formula, symmetry, system, method, remark, result, measured
trigonal GeSi₅, P3m1, at 3 GPa, GFN1-xTB (tight binding), without LO-TO splitting, highest zone-center phonon 469 cm⁻¹, -
trigonal NbMo₂, P-3m1, +3.6% biaxial strain in the (0001) plane, r2SCAN, -, lowest optical phonon at the zone centre (negative if imaginary) 176.2 cm⁻¹, -
trigonal Sn₂GeS₃, P-3m1, -, PBEsol, -, volume 22 Å³ per atom, -
GaAsSe₂Te, -, "2D form, on the lattice of ScAsSe2Te", PBE, -, calculated band gap 0.3 eV, -
orthorhombic InAlPSb, Pmm2, +1% biaxial strain in the (001) plane, PBE, -, lowest optical phonon at the zone centre (negative if imaginary) 66.00 cm⁻¹, -
monoclinic HfTa₃C₄, C2/m, -, PET-OMat-S (machine-learned potential), -, lowest optical phonon at the zone centre (negative if imaginary) 97.18 cm⁻¹, -
rhombohedral Sc₃InN₄, R-3m, +1.2% uniaxial strain along [1-100], PBE, -, mean transverse strain -0.246 %, -
tetragonal rutile VO₂, -, "-3.6% uniaxial strain along [001], other dimensions held", PBEsol, -, magnetic moment 0.3 μB per atom, -
B2 RuAl, Pm-3m, on the lattice of RuGa, PET-MAD-S 1.6 (machine-learned potential), -, shear modulus (Hill average) 100.8 GPa; Young's modulus (Hill average) 256.0 GPa; elastic constant C11 293.9 GPa; elastic constant C12 131.2 GPa; elastic constant C44 116.3 GPa; Poisson's ratio (Hill average) 0.270, "unstrained RuAl (Pm-3m): shear modulus 106 GPa (polycrystal, experimental column of Table 8), Young's modulus 267 GPa, Poisson's ratio 0.28 (polycrystal, experimental column of Table 8)"
rhombohedral Co₃Pb₂S₂, R-3m, -, LDA, -, magnetic moment 0.0 μB per atom, -
Pt2Pd2SiGe3, Pm, -, PBE, -, density of states within about 0.2 eV of the Fermi level 0.280 states/eV per atom, -
monoclinic Pt₂Bi₃As, P2₁, on the lattice of Pt2Bi3P, PBEsol, -, mean distance to the nearest neighbour 2.626 Å; mean distance from the As site to its 4 nearest neighbours 2.601 Å, -